crystal & symmetry & system & experimental value & theory & result \\
\hline
Y$_2$Cu$_3$AlGa & Cm, monoclinic & - & - & DFT-PBEsol & volume per atom 17.5 Å³ per atom \\
hcp nickel & P6$_3$/mmc, hexagonal & substitutional zinc atom, 1 out of 36 & - & r2SCAN+rVV10 & density of electronic states g(E) within roughly 0.4 eV on either side of the Fermi level 1.385 states/eV per atom; spin polarization near the Fermi level -76.61 %; maximum atom-resolved spin moment 0.739 μ_B \\
MnGa2Se4 & I-4 & - & band gap = 2.67 eV (defective chalcopyrite, single crystal, 0 K, temperature-dependent optical absorption), ordered moment = 4.8 μB (for Mn, neutron powder diffraction at 4.2 and 3 K) & DFT-HSE06 & calculated largest gap near E$_F$ 2.476 eV; calculated HOMO-LUMO gap 2.476 eV; maximum atom-resolved spin moment 4.478 μ_B \\
Ti$_2$Co$_4$Al$_3$ & P-3m1, trigonal & neutral cobalt vacancy (8-fold site), calculated in a cell of 36 atoms & - & DFT-r2SCAN & density of electronic states g(E) within roughly 0.4 eV on either side of the Fermi level 0.409 states/eV per atom; spin polarization near the Fermi level 34.08 %; net μ$_{spin}$ per cell 14.85 μ_B; maximum atom-resolved spin moment 1.415 μ_B \\
FeIr$_4$Rh$_3$(010) surface & C2/m, monoclinic & thickness t = 4.0 Å & - & DFT-PBEsol & density of electronic states g(E) within roughly 0.2 eV on either side of the Fermi level 1.297 states/eV per atom; spin polarization near the Fermi level 0.26 %; maximum atom-resolved spin moment 2.822 μ_B \\
Pt$_5$B$_2$ & C2/c, monoclinic & - & - & PET-OMat-S (machine-learned potential) & wavenumber of the lowest-lying optical phonon at the Brillouin zone centre (negative if imaginary) 51.86 cm^-1 \\
Zr3CoPtNiAl3 & P3 & neutral Co interstitial, 27-atom cell, from the pure elements & - & DFT-PBEsol & energy of formation 2.23 eV \\
Ga$_5$AlN$_3$As$_3$(10-10) surface & P31m, trigonal & thickness t = 5.3 Å & - & DFT-r2SCAN & ionization potential (IP) 5.29 eV \\
Sc$_3$Cu$_3$SiGe$_2$ & P31m, trigonal & platinum dopant on a copper site, 1 out of 9 & - & vdW-DF-C09 & density of electronic states g(E) within roughly 0.4 eV on either side of the Fermi level 0.306 states/eV per atom \\
Ni6Cu3Sn2Sb & P-3m1 & (10-10) surface, 10.8 Å film & - & DFT-PBEsol & specific surface energy 1.55 J m⁻² \\
ordered Al$_{0.5}$Ga$_{0.5}$SiO$_3$ & P31m, trigonal & - & - & DFT-PBEsol & formation energy from the elements -2.53 eV atom⁻¹ \\
CdInGaSe$_2$Te$_2$ & C2, monoclinic & neutral gallium-on-indium antisite, 35-atom cell, μ$_i$ = μ$_i$(pure element) & - & r2SCAN+D4 & energy of formation 0.11 eV \\
VCo$_2$NiSi$_5$ & P3m1, trigonal & germanium dopant on a silicon site (site 1 of 5), 1 out of 20 & - & DFT-HSE06 & energy of substitution 0.63 eV \\
MoPt$_5$(010) surface & Cmmm, orthorhombic & thickness t = 11.8 Å & - & DFT-r2SCAN & specific surface energy 1.79 J m⁻² \\
stannite Cu2ZnGeSe4 & I-42m & Re substituting for Cu, 1 in 8 & undoped Cu2ZnGeSe4 (tetragonal): band gap = 1.63 eV & DFT-HSE06 & calculated largest gap near E$_F$ 0.422 eV; calculated HOMO-LUMO gap 0.000 eV \\
MnFe$_2$Ni$_2$ & R-3m, rhombohedral & - & - & PET-OMat-S (machine-learned potential) & wavenumber of the lowest-lying optical phonon at the Brillouin zone centre (negative if imaginary) 162.8 cm^-1 \\